Simulation summary

When monoclinic Si$_{4}$Ge$_{3}$Sn (Cm, #8) (-1% biaxial strain in the (001) plane) is calculated with HSEsol (remark: doubtful), the computed bandgap energy is 0.22 eV. When rhombohedral calcium indium lead chloride CaIn$_{2}$PbCl$_{6}$ (R3, #146) is calculated with HSE06, the computed bandgap energy is 4.24 eV. We ran BLYP on tetragonal Mo-Zn-Ga compound MoZn$_{2}$Ga (P4/mmm, #123) and found that its computed bandgap energy is 0.00 eV. When CsMgZn3Sb3 (Pmm2) (on the lattice of CsMgZn3As3) is calculated with r²SCAN, the computed bandgap energy is 0.00 eV. We ran DD-PBE0 on trigonal indium gallium phosphide InGa$_{2}$P$_{3}$ (P3m1, #156) (-1.6% biaxial strain in the (0001) plane) and found that its computed bandgap energy is 1.59 eV. We ran HSE12s on orthorhombic Zr-Cu-Ga-Al compound ZrCuGaAl (Pmmm, #47) and found that its computed bandgap energy is 0.00 eV. We ran RS-DDH on SbOCl (P4/nmm) and found that its computed bandgap energy is 2.83 eV. We ran LDA on rhombohedral Al$_{4}$InP$_{4}$Sb (R3m, #160) (+1.5% uniaxial strain along [11-20]) (remark: doubtful: the gap is so narrow that the bands may be crossed or inverted) and found that its computed bandgap energy is 0.13 eV. When orthorhombic tungsten oxide WO$_{3}$ (Pbcm, #57) (-1.5% uniaxial strain along [100]) is calculated with HSE06, the computed bandgap energy is 2.72 eV. In the lab, unstrained WO3 (P21/c) shows a band gap of 2.6 eV. When rhombohedral Ca-Rh-Pt compound Ca$_{2}$RhPt$_{3}$ (R-3m, #166) (+6.75% shear strain between [1-100] and [0001]) is calculated with GGA-PBEsol, the computed bandgap energy is 0.00 eV. We ran vdW-DF3-opt2 on PtTe2 (P-3m1) (+0.75% shear strain between [1-100] and [11-20]) and found that its computed bandgap energy is 0.00 eV. When PtTe2 (1T monolayer, P-3m1) is measured, the band gap is 0.51 eV (monolayer, film, scanning tunneling spectroscopy). When tetragonal Cu$_{2}$AgSbTe$_{4}$ (I-42m, #121) is calculated with TASK, the computed bandgap energy is 0.00 eV. We ran MS2 on monoclinic AgCu$_{2}$RbTeSe (Cm, #8) and found that its computed bandgap energy is 1.48 eV. We ran DD-RSH-CAM on SrAcGaO4 (I4mm) and found that its computed bandgap energy is 6.19 eV. We ran HSE06 on Sr2CdSb2 (Cmc21) (+0.5% uniaxial strain along [001]) and found that its computed bandgap energy is 1.26 eV. We ran HSE06+D3(BJ) on 2H-WS2 (P63/mmc) (+0.75% biaxial strain in the (0001) plane) and found that its computed bandgap energy is 1.48 eV. Experimentally, unstrained WS2 (P63/mmc) has a band gap of 1.4 eV (indirect, bulk). When rhombohedral Sn$_{2}$Si$_{2}$Ge (R3m, #160) (-2.4% uniaxial strain along [0001], other dimensions held) is calculated with r²SCAN, the computed bandgap energy is 0.00 eV. When rhombohedral Pb$_{5}$SSe$_{3}$Te (R3m, #160) is calculated with PBE0-1/3, the computed bandgap energy is 1.72 eV. We ran LMBJ on tetragonal InYO$_{2}$S (P4mm, #99) and found that its computed bandgap energy is 3.75 eV. When rhombohedral lanthanum lutetium oxide LaLuO$_{3}$ (R-3, #148) is calculated with DD-RSH-CAM, the computed bandgap energy is 6.67 eV. Experiment gives LaLuO3 (perovskite, Pnma) an optical gap of 5.6 eV. We ran HSE06 on AgCd2GaTe4 (I-42m) and found that its computed bandgap energy is 1.35 eV. When HfS6TiZr (No. 156) is calculated with HSE06+D3(BJ), the computed bandgap energy is 0.96 eV. We ran SOGGA on orthorhombic gallium aluminum antimonide Ga$_{3}$AlSb$_{4}$ (Amm2, #38) and found that its computed bandgap energy is 0.26 eV. When defect chalcopyrite Ga$_{2}$CdS$_{4}$ is calculated with r²SCAN, the computed bandgap energy is 2.74 eV. As measured, it has a band gap of 3.44 eV (single crystal, photoelectric measurements).